Computed values

double perovskite La2MnTiO6 was studied in r²SCAN+U, where its maximum atomic magnetic moment μ_max equals 4.18 μ_B, its magnetic polarization J equals 0.00 T and its E(lowest non-FM order) − E(FM) equals -3 meV per magnetic atom.

Ba2Sr2Fe4O9 (P4/mmm) was studied in DFT (r2SCAN), where its maximum atomic magnetic moment μ_max equals 3.53 μ_B, its magnetic polarization J equals 0.00 T and its E(lowest non-FM order) − E(FM) equals -165 meV per magnetic atom.

NiMnO2(OH)2 (Fdd2, No. 43) was studied in DFT (r2SCAN), where its maximum atomic magnetic moment μ_max equals 2.46 μ_B, its magnetic polarization J equals 0.00 T and its E(lowest non-FM order) − E(FM) equals -42 meV per magnetic atom.

NiFeSe2 (P4/nmm, No. 129) was studied in DFT (r2SCAN), where its maximum atomic magnetic moment μ_max equals 3.04 μ_B, its magnetic polarization J equals 0.00 T, its spin polarization ratio at the Fermi energy (absolute value) equals 0.0 % and its E(lowest non-FM order) − E(FM) equals -168.3 meV per magnetic atom.

KMnTe2 (I-4m2, No. 119) was studied in hybrid DFT (HSE06), where its maximum atomic magnetic moment μ_max equals 4.43 μ_B, its magnetic polarization J equals 0.00 T and its E(lowest non-FM order) − E(FM) equals -14 meV per magnetic atom.

Within DFT (r2SCAN), RbMnCrF6 (F-43m) is found to have a maximum atomic magnetic moment μ_max of 4.21 μ_B, a magnetic polarization J of 0.71 T and an E(lowest non-FM order) − E(FM) of 10 meV per magnetic atom.

Fe3O5 (C2/m, No. 12) was studied in DFT (r2SCAN), where its maximum atomic magnetic moment μ_max equals 3.77 μ_B and its magnetic polarization J equals 0.00 T.

VPS4 (C2/m, No. 12) was studied in r²SCAN+rVV10, where its maximum atomic magnetic moment μ_max equals 1.64 μ_B, its magnetic polarization J equals 0.00 T and its E(lowest non-FM order) − E(FM) equals -17 meV per magnetic atom.

Within r²SCAN+rVV10, K2Mn4GeSe3 (Amm2) is found to have a maximum atomic magnetic moment μ_max of 3.97 μ_B, a magnetic polarization J of 0.00 T and an E(lowest non-FM order) − E(FM) of -426.6 meV per magnetic atom.

Experiment gives SrCoO3 (Pm-3m) a net moment of 0.5 μB/atom (on a bulk sample). Experiment gives SrCoO3 (cubic perovskite, Pm-3m) an ordered moment of 2.1 μB (polycrystal, for Co, electrochemical synthesis). strontium cobaltate (P4_2/mnm, No. 136) was studied in r²SCAN+U, where its maximum atomic magnetic moment μ_max equals 2.41 μ_B, its magnetic polarization J equals 0.64 T, its spin polarization ratio at the Fermi energy (absolute value) equals 47 % and its E(lowest non-FM order) − E(FM) equals 18 meV per magnetic atom.

TiMn2As (Cmcm, No. 63) was studied in DFT (r2SCAN), where its maximum atomic magnetic moment μ_max equals 2.98 μ_B, its magnetic polarization J equals 0.00 T and its spin polarization ratio at the Fermi energy (absolute value) equals 0.0 %.

Experimentally, FeBe2 (P63/mmc) has a net moment of 0.647 μB/atom (at 5 K, by magnetisation measurements). Within DFT (r2SCAN), C14 FeBe2 (P6_3/mmc, No. 194) is found to have a maximum atomic magnetic moment μ_max of 2.39 μ_B, a magnetic polarization J of 0.96 T, a spin polarization ratio at the Fermi energy (absolute value) of 2 % and an E(lowest non-FM order) − E(FM) of 122 meV per magnetic atom.